Calculated properties

When CaZn5 (space group P6/mmm) is calculated with CHGNet 0.3.0 (machine-learned potential), the bulk modulus is 61 GPa. When cubic hafnium silicate (HfSiO4) (space group F-43m, cubic) (biaxial ε∥ = +2%, (111) plane) is calculated with HSE06@PBE, the calculated min. direct gap is 6.296 eV. When trigonal Ga3PAsSb (space group P3m1, trigonal) (biaxial ε∥ = +0.75%, (0001) plane) is calculated with r2SCAN, the average DOS within approximately ±0.2 eV of the Fermi level is 0.014 states/eV per atom. When orthorhombic ZnMg5O6 (space group Cmmm, orthorhombic) is calculated with PBEsol, the static εr is 11.7. We ran PET-OMAD-S (machine-learned potential) on monoclinic ordered Ge0.5Si0.5O2 (space group P2/c, monoclinic) (biaxial ε∥ = -1%, (001) plane) and found that its atomic volume is 8.3 Å³/atom. When BaSrZrTiO6 (space group F-43m) (-2% biaxial strain in the (001) plane) is calculated with r2SCAN, the calculated min. direct gap is 2.865 eV. We ran PBE on rhombohedral lithium indium telluride (LiInTe2) (space group R3m, rhombohedral) (remark: doubtful: it includes the strain energy of another functional's geometry) and found that its E_f is -0.57 eV/atom. We ran r2SCAN on hexagonal GaLi2 (space group P-62m, hexagonal) and found that its E_f is -0.25 eV/atom. When GaLi2 (Cmcm) is measured, the formation enthalpy is -73.8 kJ/mol (by direct reaction calorimetry). We ran PW91 on tetragonal SnLi2BaSe4 (space group I-42m, tetragonal) and found that its hole conductivity effective mass (directional harmonic mean) is 0.760 m_e. When tetragonal TiSnZr2O8 (space group I-42m, tetragonal) is calculated with MACE-MPA-0 (machine-learned potential), the lowest Γ-point phonon frequency excluding acoustic modes (imaginary reported as negative) is 90.28 cm-1. When Cu3Au-type InLa3 is calculated with PBE, the bulk modulus is 38 GPa. We ran HSE03 on a sheet of SnHgCl4 and found that its electron affinity is 4.75 eV. We ran WC on trigonal AlGaNAs (space group P3m1, trigonal) and found that its atomic volume is 16.1 Å³/atom. We ran PBEsol on B1 indium nitride (ε_biax = +1.5% in the (001) plane, all other strains zero) and found that its average in-plane stress (tensile positive) is 5.556 GPa. We ran PBEsol on CuPt-ordered GaP0.5As0.5 (space group R3m, rhombohedral) and found that its lattice parameter along the a axis is 3.922 Å, its cell parameter along the c axis is 19.23 Å, its crystal density is 4.771 g/cm3 and its mean NN distance is 2.379 Å. When Ca5Si3 (space group I4/mcm) is calculated with LDA, the atomic volume is 25.5 Å³/atom. Measurements on Ca5Si3 (I4/mcm) find a volume of 27.13 Å³/atom (diffraction). We ran r2SCAN on rutile germanium dioxide (remark: doubtful: it includes the strain energy of another functional's geometry) and found that its E_f is -1.82 eV/atom. In experiments on it, the formation enthalpy is -138.66 kcal/mol, or -2.0043 eV/atom (tetragonal, 298 K, fluorine bomb calorimetry). When Ba2FeNbO6 (space group Amm2) (-1.5% biaxial strain in the (001) plane, other dimensions held) is calculated with PBE, the average DOS within approximately ±0.2 eV of the Fermi level is 0.254 states/eV per atom, the DOS spin polarization near EF is -46.83 %, the largest local magnetic moment (spin contribution) is 3.466 μB, the elastic strain energy is 5.643 meV/atom and the average in-plane stress (tensile positive) is -4.114 GPa. When BaCaTi2O6 (space group P4/mmm) (+1.2% biaxial strain in the (110) plane) is calculated with PET-OMat-S (machine-learned potential), the elastic strain energy is 3.688 meV/atom and the average in-plane stress (tensile positive) is 3.887 GPa. When orthorhombic SbB5N6 (space group Amm2, orthorhombic) is calculated with GFN1-xTB (tight binding), the atomic volume is 10.9 Å³/atom. We ran PBEsol on rhombohedral AlCuLi2As2 (space group R3m, rhombohedral) (under 10 GPa pressure) and found that its atomic volume is 14.7 Å³/atom. When hexagonal Fe3LaSi2 (space group P6/mmm, hexagonal) (biaxial ε∥ = +1.2%, (0001) plane) is calculated with PBE, the calculated energy band gap is 0.00 eV. When monoclinic SnGeSi2O8 (space group C2, monoclinic) (+2% uniaxial deformation along [100]) is calculated with PBE, the calculated energy band gap is 3.31 eV. When rhombohedral Sn2RbSb3O12 (space group R-3, rhombohedral) is calculated with r2SCAN, the calculated energy band gap is 2.38 eV. When antiperovskite Ca3PbO (space group Pm-3m) is calculated with LDA, the atomic volume is 21.2 Å³/atom. When it is measured, the volume is 22.77 Å³/atom (diffraction). When orthorhombic Ni9Fe2Mn (space group Cmmm, orthorhombic) is calculated with PBE, the lattice parameter along the a axis is 5.028 Å, the b-axis length is 15.07 Å, the cell parameter along the c axis is 3.552 Å, the crystal density is 8.574 g/cm3, the mean NN distance is 2.495 Å and the shortest Fe nearest-neighbour distance is 2.493 Å. We ran PBE+D3(BJ) on trigonal VW3S7Se (space group P3m1, trigonal) (biaxial ε∥ = -1%, (0001) plane) and found that its lattice parameter along the a axis is 3.135 Å, its cell parameter along the c axis is 24.15 Å, its crystal density is 7.315 g/cm3, its mean NN distance is 2.395 Å, its shortest Se nearest-neighbour distance is 2.521 Å and its distance from selenium to the furthest atom in its first coordination sphere is 2.521 Å. We ran optB88-vdW on orthorhombic MgGePb2N4 (space group Ama2, orthorhombic) and found that its average DOS within approximately ±0.4 eV of the Fermi level is 0.275 states/eV per atom and its energy relative to the ordered I-4 structure is 24.67 meV/atom. When CuAu-ordered copper indium sulfide (+1% uniaxial deformation along [100]) is calculated with PBE, the elastic strain energy is 0.188 meV/atom and the uniaxial stress (+ tensile, − compressive) is 0.680 GPa. We ran PET-OMAD-S (machine-learned potential) on A15 Nb3Si and found that its atomic volume is 16.2 Å³/atom. Measurements on Nb3Si (Pm-3m) find a volume of 18.79 Å³/atom (diffraction). We ran SevenNet-0 (machine-learned potential) on orthorhombic Sn2CuAu (space group Pmma, orthorhombic) (-3% uniaxial deformation along [010]) and found that its elastic strain energy is 1.799 meV/atom and its uniaxial stress (+ tensile, − compressive) is -0.893 GPa. When NbPO5 (space group Cc) is calculated with PBE (remark: doubtful: the cell's symmetry or starting geometry may have kept it from a lower structure), the mean P-site bond distance (CN = 6) is 1.882 Å.